First-principles data

Within r2SCAN+rVV10, AuAgSiSe<sub>3</sub> (space group Cc) is found to have a volume of 24.3 Å³ per atom.
Within r²SCAN, Al<sub>4</sub>CoSr (space group Pmma) is found to have a volume of 18.8 Å³ per atom.
Within r2SCAN+rVV10, KAu8Ga14 (space group P-3m1) is found to have a volume of 20.0 Å³ per atom.
AlFe<sub>3</sub>Tb<sub>2</sub> (space group P6<sub>3</sub>/mmc) was studied in r²SCAN, where its volume equals 17.4 Å³ per atom.
Within r2SCAN+rVV10, KTe<sub>2</sub> (space group I4/mmm) is found to have a volume of 37.3 Å³ per atom.
La<sub>2</sub>B<sub>5</sub> (space group P2<sub>1</sub>/c) was studied in r²SCAN, where its volume equals 14.3 Å³ per atom.
TaLiSF<sub>4</sub> (space group P4/nmm) was studied in r2SCANh, where its volume equals 16.9 Å³ per atom.
Mg2SnS4 (space group P2/m) was studied in r2SCAN+rVV10, where its volume equals 20.0 Å³ per atom.
Within r²SCAN, NbTa<sub>2</sub>N<sub>3</sub> (space group P-62m) is found to have a volume of 11.4 Å³ per atom.
Na<sub>2</sub>CaO<sub>4</sub> (space group Immm) was studied in r2SCAN+rVV10, where its volume equals 14.5 Å³ per atom.
PtSr<sub>2</sub>As<sub>2</sub> (space group Cmc2<sub>1</sub>) was studied in r2SCAN+rVV10, where its volume equals 25.3 Å³ per atom.
HfP<sub>2</sub>O<sub>7</sub> (space group P2<sub>1</sub>/c) was studied in HSEsol, where its volume equals 14.2 Å³ per atom.
Within HSE06, Zn<sub>8</sub>TeSe<sub>7</sub> (space group F-43m) is found to have a volume of 23.9 Å³ per atom.
Ti<sub>2</sub>O<sub>3</sub> (space group Immm) was studied in r2SCAN+U, where its volume equals 11.3 Å³ per atom. Measurements on Ti2O3 (R-3c) find a volume of 10.53 Å³/atom (diffraction).
Al<sub>7</sub>B<sub>18</sub> (space group R-3m) was studied in r²SCAN, where its volume equals 8.8 Å³ per atom.
MgSeO4 (space group Imma) was studied in HSE06, where its volume equals 12.0 Å³ per atom.